{"formula": "Cs2RbAs", "sg": "Fm-3m, #225", "xc": "AM05", "Hill-averaged shear modulus GH [GPa]": 3.35, "modulus of elasticity (Hill average) [GPa]": 9.08, "elastic stiffness c11 [GPa]": 10.99, "elastic stiffness c12 [GPa]": 10.26, "elastic stiffness c44 [GPa]": 9.46}
{"formula": "PbCa3Sr3S8", "sg": "R-3m, #166", "xc": "SevenNet-0 (machine-learned potential)", "Hill-averaged shear modulus GH [GPa]": 20.79, "modulus of elasticity (Hill average) [GPa]": 53.46, "elastic stiffness c11 [GPa]": 68.78, "elastic stiffness c12 [GPa]": 27.32, "elastic stiffness c13 [GPa]": 29.90, "elastic stiffness c33 [GPa]": 62.05}
{"formula": "AgCuSr2F8", "sg": "Fmmm, #69", "xc": "PBEsol", "Hill-averaged shear modulus GH [GPa]": 25.25, "modulus of elasticity (Hill average) [GPa]": 67.15, "max. Γ phonon freq. (computed cell) [cm^-1]": 464.2, "Voigt-Reuss-Hill Poisson ratio ν_VRH": 0.330, "vL (polycrystal) [km/s]": 4.600, "transverse sound velocity vt of the polycrystalline aggregate [km/s]": 2.320}
{"formula": "Al4CoIr2", "sg": "R-3m, #166", "xc": "MACE-MPA-0 (machine-learned potential)", "Hill-averaged shear modulus GH [GPa]": 87.83, "modulus of elasticity (Hill average) [GPa]": 226.4, "elastic stiffness c11 [GPa]": 311.1, "elastic stiffness c12 [GPa]": 124.5, "elastic stiffness c13 [GPa]": 109.2, "elastic stiffness c33 [GPa]": 303.1}
{"formula": "Rb2K2BeAs2", "sg": "R-3m", "xc": "PBE0", "Hill-averaged shear modulus GH [GPa]": 5.81, "modulus of elasticity (Hill average) [GPa]": 15.56, "elastic stiffness c11 [GPa]": 28.13, "elastic stiffness c12 [GPa]": 10.05, "elastic stiffness c13 [GPa]": 7.33, "elastic stiffness c33 [GPa]": 39.10}
{"formula": "ZnPtHf4", "sg": "Cmmm, #65", "xc": "MACE-MPA-0 (machine-learned potential)", "Hill-averaged shear modulus GH [GPa]": 51.14, "modulus of elasticity (Hill average) [GPa]": 136.3, "Voigt-Reuss-Hill Poisson ratio ν_VRH": 0.332, "vL (polycrystal) [km/s]": 3.845, "transverse sound velocity vt of the polycrystalline aggregate [km/s]": 1.927, "Debye temperature (elastic) [K]": 238.8}
{"formula": "rock-salt barium monoxide", "experiment": "shear modulus 35.4 GPa, C11 125.7 GPa (single crystal, 293 K, ultrasonic), C12 48.1 GPa (single crystal, 293 K, ultrasonic), C44 34 GPa (NaCl structure)", "xc": "PBEsol", "Hill-averaged shear modulus GH [GPa]": 37.65, "modulus of elasticity (Hill average) [GPa]": 97.32, "elastic stiffness c11 [GPa]": 136.2, "elastic stiffness c12 [GPa]": 49.22, "elastic stiffness c44 [GPa]": 34.20}
{"formula": "InAlPAs", "sg": "R3m", "xc": "PET-OMAD-S (machine-learned potential)", "Hill-averaged shear modulus GH [GPa]": 32.43, "modulus of elasticity (Hill average) [GPa]": 83.44, "elastic stiffness c11 [GPa]": 116.6, "elastic stiffness c12 [GPa]": 44.05, "elastic stiffness c13 [GPa]": 34.73, "elastic stiffness c33 [GPa]": 125.9}
{"formula": "BaTeI", "sg": "Immm, #71", "xc": "PET-MAD-S 1.6 (machine-learned potential)", "Hill-averaged shear modulus GH [GPa]": 7.16, "modulus of elasticity (Hill average) [GPa]": 18.84, "Voigt-Reuss-Hill Poisson ratio ν_VRH": 0.315, "vL (polycrystal) [km/s]": 2.335, "transverse sound velocity vt of the polycrystalline aggregate [km/s]": 1.213, "Debye temperature (elastic) [K]": 114.0}
{"formula": "PtCuRh4Sc2B2", "sg": "I4/mmm, #139", "xc": "PET-MAD-S 1.6 (machine-learned potential)", "Hill-averaged shear modulus GH [GPa]": 68.41, "modulus of elasticity (Hill average) [GPa]": 182.7, "max. Γ phonon freq. (computed cell) [cm^-1]": 732.2, "Voigt-Reuss-Hill Poisson ratio ν_VRH": 0.336}
{"formula": "LiLuS2", "sg": "P-3m1", "xc": "SevenNet-0 (machine-learned potential)", "Hill-averaged shear modulus GH [GPa]": 13.17, "modulus of elasticity (Hill average) [GPa]": 36.02, "elastic stiffness c11 [GPa]": 100.6, "elastic stiffness c12 [GPa]": 35.46, "elastic stiffness c13 [GPa]": 13.87, "elastic stiffness c33 [GPa]": 86.73}
{"formula": "ZnBe2Se2Te", "sg": "I-4m2, #119", "xc": "PET-OMat-S (machine-learned potential)", "Hill-averaged shear modulus GH [GPa]": 37.50, "modulus of elasticity (Hill average) [GPa]": 93.04, "elastic stiffness c11 [GPa]": 115.9, "elastic stiffness c12 [GPa]": 19.59, "elastic stiffness c13 [GPa]": 42.51, "elastic stiffness c33 [GPa]": 96.96}
{"formula": "AlZnY2", "sg": "Amm2, #38", "xc": "PET-OMAD-S (machine-learned potential)", "Hill-averaged shear modulus GH [GPa]": 30.90, "modulus of elasticity (Hill average) [GPa]": 78.30, "E − E(Fm-3m) [meV per atom]": 40.76, "Voigt-Reuss-Hill Poisson ratio ν_VRH": 0.267, "vL (polycrystal) [km/s]": 4.492, "transverse sound velocity vt of the polycrystalline aggregate [km/s]": 2.532}
{"formula": "Cs2VMnF6", "sg": "Fm-3m", "xc": "PBEsol", "Hill-averaged shear modulus GH [GPa]": 31.14, "modulus of elasticity (Hill average) [GPa]": 81.83, "elastic stiffness c11 [GPa]": 114.5, "elastic stiffness c12 [GPa]": 52.66, "elastic stiffness c44 [GPa]": 31.28, "largest local magnetic moment (spin contribution) [μB]": 4.382}
{"formula": "GaAl3Ba2Te8", "sg": "P-42m, #111", "xc": "HISS", "Hill-averaged shear modulus GH [GPa]": 14.53, "modulus of elasticity (Hill average) [GPa]": 36.33, "max. Γ phonon freq. (computed cell) [cm^-1]": 371.9, "mixing enthalpy with respect to P4/nbm BaAl2Te4 and P4/nbm BaGa2Te4 [meV per atom]": -0.079, "Voigt-Reuss-Hill Poisson ratio ν_VRH": 0.250, "vL (polycrystal) [km/s]": 3.001}
{"formula": "VRhSn", "sg": "F-43m", "xc": "PET-OMAD-S (machine-learned potential)", "Hill-averaged shear modulus GH [GPa]": 47.73, "modulus of elasticity (Hill average) [GPa]": 129.8, "elastic stiffness c11 [GPa]": 223.7, "elastic stiffness c12 [GPa]": 120.3, "elastic stiffness c44 [GPa]": 45.26, "Voigt-Reuss-Hill Poisson ratio ν_VRH": 0.360}
{"formula": "InAlBSb3", "sg": "Cm", "xc": "PET-MAD-S 1.6 (machine-learned potential)", "Hill-averaged shear modulus GH [GPa]": 33.50, "modulus of elasticity (Hill average) [GPa]": 84.38, "Voigt-Reuss-Hill Poisson ratio ν_VRH": 0.260, "empirically predicted hardness HV [GPa]": 5.058, "vL (polycrystal) [km/s]": 4.380, "transverse sound velocity vt of the polycrystalline aggregate [km/s]": 2.496}
{"formula": "Hg5Be2Te7", "sg": "R3m, #160", "xc": "PET-OMat-S (machine-learned potential)", "Hill-averaged shear modulus GH [GPa]": 15.02, "modulus of elasticity (Hill average) [GPa]": 39.58, "elastic stiffness c11 [GPa]": 54.10, "elastic stiffness c12 [GPa]": 24.60, "elastic stiffness c13 [GPa]": 24.25, "elastic stiffness c33 [GPa]": 74.67}
{"formula": "LaAlCl6", "sg": "Fm-3m", "xc": "PBEsol+SOC", "Hill-averaged shear modulus GH [GPa]": 16.42, "modulus of elasticity (Hill average) [GPa]": 43.53, "elastic stiffness c11 [GPa]": 101.9, "elastic stiffness c12 [GPa]": 11.51, "elastic stiffness c44 [GPa]": 7.00}
{"formula": "GaAl2In2Sb4As", "sg": "Imm2, #44", "xc": "PBEsol", "Hill-averaged shear modulus GH [GPa]": 26.37, "modulus of elasticity (Hill average) [GPa]": 67.38, "Voigt-Reuss-Hill Poisson ratio ν_VRH": 0.278, "empirically predicted hardness HV [GPa]": 3.981, "vL (polycrystal) [km/s]": 4.102, "transverse sound velocity vt of the polycrystalline aggregate [km/s]": 2.275}
{"formula": "ZnAgLiSiSe3Te", "sg": "P1, #1", "xc": "MACE-MPA-0 (machine-learned potential)", "Hill-averaged shear modulus GH [GPa]": 14.36, "modulus of elasticity (Hill average) [GPa]": 38.15, "Voigt-Reuss-Hill Poisson ratio ν_VRH": 0.328, "vL (polycrystal) [km/s]": 3.472, "transverse sound velocity vt of the polycrystalline aggregate [km/s]": 1.757, "Debye temperature (elastic) [K]": 199.1}
{"formula": "GaZnPtRh", "sg": "Pmmm, #47", "xc": "PET-MAD-S 1.6 (machine-learned potential)", "Hill-averaged shear modulus GH [GPa]": 63.96, "modulus of elasticity (Hill average) [GPa]": 171.3, "Voigt-Reuss-Hill Poisson ratio ν_VRH": 0.339, "vL (polycrystal) [km/s]": 4.500, "transverse sound velocity vt of the polycrystalline aggregate [km/s]": 2.223, "Debye temperature (elastic) [K]": 309.1}
{"formula": "SrSnZnSb2", "sg": "Cmc21", "xc": "PET-MAD-S 1.6 (machine-learned potential)", "Hill-averaged shear modulus GH [GPa]": 21.64, "modulus of elasticity (Hill average) [GPa]": 54.78, "Voigt-Reuss-Hill Poisson ratio ν_VRH": 0.266, "vL (polycrystal) [km/s]": 3.405, "transverse sound velocity vt of the polycrystalline aggregate [km/s]": 1.924, "Debye temperature (elastic) [K]": 206.7}
{"formula": "NbTa2", "sg": "P4/nmm, #129", "xc": "PET-OMat-S (machine-learned potential)", "Hill-averaged shear modulus GH [GPa]": 16.07, "modulus of elasticity (Hill average) [GPa]": 46.82, "elastic stiffness c11 [GPa]": 226.1, "elastic stiffness c12 [GPa]": 158.3, "elastic stiffness c13 [GPa]": 157.8, "elastic stiffness c33 [GPa]": 227.0}